At the r²SCAN level, osbornite (TiN) shows an orientation-averaged linear expansion coefficient α(300 K) of 7.0 ppm/K, a mean CLTE, 300 K to 1000 K of 8.6 ppm/K, an αL (full QHA, 300 K) of 7.2 ppm/K, an electronic component αe of the coefficient of thermal expansion of 0.1 ppm/K, a Grüneisen parameter γ at room temperature of 1.85 and a thermal pressure coefficient at room temperature of 6.0 MPa/K. When TiN (Fm-3m) is measured, the linear thermal expansion coefficient is 9.4 10⁻⁶/K (mean coefficient).
According to r²SCAN, Nb3Te (space group Pm-3n) has an orientation-averaged linear expansion coefficient α(300 K) of 8.3 ppm/K, a mean CLTE, 300 K to 1000 K of 8.8 ppm/K, an αL (full QHA, 300 K) of 8.7 ppm/K, an electronic component αe of the coefficient of thermal expansion of 0.1 ppm/K, a Grüneisen parameter γ at room temperature of 2.00 and a thermal pressure coefficient at room temperature of 4.3 MPa/K.
According to r²SCAN+rVV10, W2Se3S (space group P-6m2) has an orientation-averaged linear expansion coefficient α(300 K) of 7.4 ppm/K, a mean CLTE, 300 K to 1000 K of 7.8 ppm/K, an αL (full QHA, 300 K) of 7.8 ppm/K, a Grüneisen parameter γ at room temperature of 0.46, a thermal pressure coefficient at room temperature of 0.86 MPa/K and a ΔVZP/V_static of 0.28 % of volume.
At the r²SCAN level, gamma-Y2Si2O7 shows an orientation-averaged linear expansion coefficient α(300 K) of 1.6 ppm/K, a mean CLTE, 300 K to 1000 K of 2.8 ppm/K, an αL (full QHA, 300 K) of 1.6 ppm/K, a Grüneisen parameter γ at room temperature of 0.31, a thermal pressure coefficient at room temperature of 0.67 MPa/K and a ΔVZP/V_static of 0.56 % of volume. As measured, it has a linear thermal expansion coefficient of 4 10⁻⁶/K (γ, approximate).
At the r²SCAN level, triclinic Mg2V2O7 shows an orientation-averaged linear expansion coefficient α(300 K) of 12.4 ppm/K, a Grüneisen parameter γ at room temperature of 1.23, a thermal pressure coefficient at room temperature of 3.0 MPa/K, a ΔVZP/V_static of 0.97 % of volume, an equilibrium volume at room temperature of 12.26 A^3/atom and a density ρ at room temperature of 3.23 g/cm3. When it is measured, the volume is 12.13 Å³/atom (diffraction) and the density is 3.1 g/cm³ (triclinic).
At the r²SCAN level, Hf3Ge2 (space group P4/mbm) shows an orientation-averaged linear expansion coefficient α(300 K) of 8.0 ppm/K, a mean CLTE, 300 K to 1000 K of 8.3 ppm/K, an αL (full QHA, 300 K) of 8.4 ppm/K, a Grüneisen parameter γ at room temperature of 1.58, a thermal pressure coefficient at room temperature of 3.4 MPa/K and a ΔVZP/V_static of 0.27 % of volume.
At the r²SCAN level, Cr3AlB4 (space group #47) shows an orientation-averaged linear expansion coefficient α(300 K) of 6.4 ppm/K, a mean CLTE, 300 K to 1000 K of 8.2 ppm/K, an αL (full QHA, 300 K) of 6.6 ppm/K, an electronic component αe of the coefficient of thermal expansion of -0.1 ppm/K, a Grüneisen parameter γ at room temperature of 1.27 and a thermal pressure coefficient at room temperature of 4.1 MPa/K.
According to r²SCAN, Fe15Ir (space group #221) has an orientation-averaged linear expansion coefficient α(300 K) of 11.0 ppm/K, a mean CLTE, 300 K to 1000 K of 12.0 ppm/K, an αL (full QHA, 300 K) of 11.7 ppm/K, an electronic component αe of the coefficient of thermal expansion of 0.3 ppm/K, a Grüneisen parameter γ at room temperature of 1.87 and a thermal pressure coefficient at room temperature of 6.0 MPa/K.
According to r²SCAN+rVV10, CuAu-ordered Ga2SbAs (space group P-4m2) has an orientation-averaged linear expansion coefficient α(300 K) of 6.5 ppm/K, a mean CLTE, 300 K to 1000 K of 7.0 ppm/K, an αL (full QHA, 300 K) of 6.7 ppm/K, a Grüneisen parameter γ at room temperature of 0.80, a thermal pressure coefficient at room temperature of 1.2 MPa/K and a ΔVZP/V_static of 0.35 % of volume.
According to r²SCAN, C40 TiSi2 (space group #180) has an orientation-averaged linear expansion coefficient α(300 K) of 9.6 ppm/K, a mean CLTE, 300 K to 1000 K of 10.7 ppm/K, an αL (full QHA, 300 K) of 10.0 ppm/K, an electronic component αe of the coefficient of thermal expansion of 0.1 ppm/K, a Grüneisen parameter γ at room temperature of 1.63 and a thermal pressure coefficient at room temperature of 4.2 MPa/K. As measured, TiSi2 (Fddd) has a linear thermal expansion coefficient of 12.5 10⁻⁶/K.
At the r²SCAN level, MgCN2 (space group #166) shows an orientation-averaged linear expansion coefficient α(300 K) of 11.2 ppm/K, a mean CLTE, 300 K to 1000 K of 12.9 ppm/K, an αL (full QHA, 300 K) of 11.7 ppm/K, a Grüneisen parameter γ at room temperature of 1.28, a thermal pressure coefficient at room temperature of 3.1 MPa/K and a ΔVZP/V_static of 1.14 % of volume.
At the r²SCAN level, CaF2 (space group #62) shows an orientation-averaged linear expansion coefficient α(300 K) of 19.8 ppm/K, an αL (full QHA, 300 K) of 22.0 ppm/K, a Grüneisen parameter γ at room temperature of 1.62, a thermal pressure coefficient at room temperature of 4.7 MPa/K, a ΔVZP/V_static of 1.10 % of volume and an equilibrium volume at room temperature of 12.54 A^3/atom. As measured, CaF2 (Fm-3m) has a Grüneisen parameter of 1.83 and a volume of 13.50 Å³/atom (100 K, diffraction). As measured, CaF2 (fluorite, Fm-3m) has a linear thermal expansion coefficient of 19.5 10⁻⁶/K (273 to 373 K).